MgSiSb₂ [Pna2₁]
functional: GGA-PBEsol
remark: without LO-TO splitting
highest phonon wavenumber at q = 0 (without LO–TO splitting): 344 cm⁻¹

Ba3SrNb2O9 [P-3m1], -4.5% biaxial strain in the (10-10) plane
functional: HSE
average volume per atom: 14.8 Å3/atom
measured: unstrained Ba3SrNb2O9 (P63/mmc): volume 16.33 Å³/atom (diffraction)